Calculated properties

- (100)-oriented AlFeLa2O6 surface (I4/m, no. 87), d_slab = 8.1 Å: PBEsol (remark: not the ground state; doubtful: the result may have an error that comes from the set-up or the analysis) highest spin magnetic moment among all atomic sites 3.822 μ_B
- (111)-oriented Cl6Rb2Re surface (Fm-3m, no. 225), d_slab = 5.7 Å: r2SCAN+D3(BJ) (remark: not the ground state) highest spin magnetic moment among all atomic sites 2.061 μ_B
- (100)-oriented Li3O4U surface (I4/mmm, no. 139), d_slab = 4.4 Å: TASK highest spin magnetic moment among all atomic sites 1.172 μ_B
- tetragonal potassium trifluoromanganate (I4/mcm, no. 140): AM05 highest spin magnetic moment among all atomic sites 4.479 μ_B; vs expt.: KMnF3 (Pnma): ordered moment = 4.8 μB (for Mn, 10 K, neutron powder diffraction)
- AgF6FeRb2 (Fm-3m, no. 225), Hg_{Ag}, site fraction 1/4: PBEsol (remark: not the ground state) highest spin magnetic moment among all atomic sites 4.026 μ_B
- (110)-oriented CaCoO5Te surface (C2/c, no. 15), d_slab = 10.1 Å: PBEsol highest spin magnetic moment among all atomic sites 2.393 μ_B
- europium stannate pyrochlore: HSEsol highest spin magnetic moment among all atomic sites 5.970 μ_B
- kagome-staircase nickel orthovanadate, F_{O} (site 2 of 3), site fraction 1/16: r2SCAN+rVV10 highest spin magnetic moment among all atomic sites 1.648 μ_B